PBE+D3(BJ) predicts that ordered In₀.₁₂₅Ga₀.₈₇₅Se₀.₈₇₅S₀.₁₂₅ in P3m1 (+0.75% shear strain between [1-100] and [0001]) has a theoretical smallest direct gap of 0.765 eV.
PBE0@PBE predicts that LaAgSTe in P2₁/c (-0.8% biaxial strain in the (010) plane) has a theoretical smallest direct gap of 2.099 eV.
GLLB-SC gives ordered Hg₀.₅Zn₀.₅S in R3m (-2.4% biaxial strain in the (11-20) plane, other dimensions held) a theoretical smallest direct gap of 1.453 eV.
HSE06 gives KMgAs in P4/nmm a theoretical smallest direct gap of 2.087 eV.
HSE06@PBE gives In3GaSe4 in P3m1 a theoretical smallest direct gap of 0.922 eV.
When Ga0.75Al0.25N (alloy, P63mc) is measured, the band gap is 3.95 eV (film, 106 nm, 300 K, spectroscopic ellipsometry). PBE+D3(BJ) gives ordered Ga₀.₇₅Al₀.₂₅N in P3m1 (+2% biaxial strain in the (0001) plane) a theoretical smallest direct gap of 2.182 eV.
When Zr0.5Ti0.5O2 (alloy, Pbcn) is measured, the band gap is 3.65 eV (diffuse reflectance at room temperature). GW (G0W0 from PBE) gives ordered Zr₀.₅Ti₀.₅O₂ in P4/mmm a theoretical smallest direct gap of 2.726 eV.
optB88-vdW predicts that W4S5Se3 in Pm (Pm order with 46% unlike pairs) has a theoretical smallest direct gap of 1.357 eV.
LDA gives YSc6InN8 in C2/m a theoretical smallest direct gap of 0.326 eV.
HSE06@PBE predicts that pyrite-type CdSe2 in Pa-3 (-1% biaxial strain in the (001) plane) has a theoretical smallest direct gap of 1.638 eV.
HSE06 gives Sb₂Se₂Te in R3̄m (+2% biaxial strain in the (0001) plane) a theoretical smallest direct gap of 0.368 eV.
LDA gives ordered Cd₀.₇₅Hg₀.₂₅S₀.₅Se₀.₅ in Cm (remark: doubtful: the gap is so narrow that the bands may be crossed or inverted) a theoretical smallest direct gap of 0.131 eV.
PW91 gives ordered Si₀.₅Ge₀.₅ in Pmma (+1.8% shear strain between [010] and [100]) a theoretical smallest direct gap of 0.569 eV.
LDA gives ordered Cd₀.₅Zn₀.₅Te in P4̄m2 a theoretical smallest direct gap of 0.480 eV.
As measured, MgO (Fm-3m) at ambient pressure has a band gap of 7.8 eV (direct). HSE06@PBE predicts that wurtzite MgO (at 1.5 GPa) has a theoretical smallest direct gap of 5.068 eV.
HSE06@PBE gives HgPNI₂ in Amm2 (at 1 GPa) a theoretical smallest direct gap of 1.980 eV.
HSE06@PBE predicts that InGaS2 in P63mc (on the lattice of InGaSe2) has a theoretical smallest direct gap of 1.164 eV.
HSE06@PBE predicts that SnMgSiGeN₄ in Cm (+2% biaxial strain in the (001) plane, other dimensions held) has a theoretical smallest direct gap of 2.720 eV.
r²SCAN gives WO2 in P63/mmc a theoretical smallest direct gap of 1.671 eV.
r²SCAN predicts that Sn₂CdSe₃ in P3̄m1 (remark: doubtful: the gap is so narrow that the bands may be crossed or inverted) has a theoretical smallest direct gap of 0.266 eV.
When unstrained NaF (Fm-3m) is measured, the band gap is 11.0 eV. HSE06@PBE predicts that rock-salt NaF (+1% biaxial strain in the (001) plane) has a theoretical smallest direct gap of 8.631 eV.
PBEsol predicts that ordered Mg₀.₅Zn₀.₅GeO₃ in R3 (+1% biaxial strain in the (0001) plane) has a theoretical smallest direct gap of 2.922 eV.
PBEsol predicts that ordered Mg₀.₂₅Cd₀.₃₇₅Zn₀.₃₇₅O in P3m1 (-2.4% uniaxial strain along [0001]) has a theoretical smallest direct gap of 0.294 eV.
Measurements on unstrained InSe (layered) find a smallest direct gap of 1.42 eV (optical). r2SCAN+rVV10 predicts that monoclinic InSe (+3.6% biaxial strain in the (001) plane, other dimensions held) has a theoretical smallest direct gap of 1.368 eV.
PBE+D3(BJ) predicts that SnCdO₂ in P4mm (on the lattice of SnZnO2) has a theoretical smallest direct gap of 0.968 eV.
Experiment gives unstrained BaTiO3 (Pm-3m) a band gap of 3.41 eV (thermal gap from high-temperature equilibrium conductivity (above 600 C), conductivity minimum vs PO2). HSE06 gives cubic perovskite BaTiO₃ (-1.5% biaxial strain in the (110) plane) a theoretical smallest direct gap of 3.043 eV.
In experiments on BN (hexagonal (layered), P63/mmc), the smallest direct gap is 6.42 eV (film, 300 K, photocurrent excitation spectroscopy). non-SCC DFTB+LJ (tight binding) predicts that hexagonal BN (+2.4% uniaxial strain along [11-20]) has a theoretical smallest direct gap of 3.379 eV.
PBE0 gives ScInO₃ in P6₃/mmc a theoretical smallest direct gap of 4.658 eV.
LDA predicts that ordered AlP₀.₆As₀.₄ in R3m has a theoretical smallest direct gap of 2.237 eV.
PBE predicts that TiSiO4 in Cmmm has a theoretical smallest direct gap of 1.067 eV.
HSE06@PBE predicts that GeSiN₂O in P2₁ (-1.5% biaxial strain in the (100) plane) has a theoretical smallest direct gap of 5.366 eV.
In experiments on ZnTa2O6 (Pbcn), the band gap is 4.36 eV. PBE gives trirutile ZnTa₂O₆ a theoretical smallest direct gap of 2.935 eV.